Simulation summary

When IrKRbCsBr₆ (space group F4̄3m) is calculated with HSE06, the calculated band gap is 3.04 eV.
We ran RS-DDH on SrBaSi₈O₁₈ (space group P312) and found that its calculated band gap is 8.06 eV.
When ZnMgTe₂ (space group R3m) (+1.5% biaxial strain parallel to (0001), zero out-of-plane strain) is calculated with DD-r²SCANH, the calculated band gap is 2.43 eV.
We ran HSE06 on BaPdO3 (space group P63mc) (+1.2% uniaxial strain along [11-20]) and found that its calculated band gap is 3.33 eV.
In the lab, IrLaSi (IrLaSi (ZrOS) type, P213) shows a band gap of 0 eV (a metal, no gap). We ran MN12-SX on IrLaSi (space group P4/nmm) and found that its calculated band gap is 0.25 eV.
When ZnHf₄C₂S (space group P6̄m2) (lattice parameters set to Hf₄ZnN₂S values) is calculated with HISS, the calculated band gap is 0.00 eV.
We ran HSE06 on PtRhTi₂Si₂ (space group P6̄m2) (lattice parameters set to Ti₂RhPtGa₂ values) and found that its calculated band gap is 0.00 eV.
In the lab, unstrained Mg2PN3 (Cmc21) shows a band gap of 5.3 eV (powder, N K-edge X-ray emission and absorption spectroscopy). We ran SOGGA11-X on wurtzite-derived Mg₂PN₃ (+1% axial strain along [001] at fixed cross-section) and found that its calculated band gap is 7.16 eV.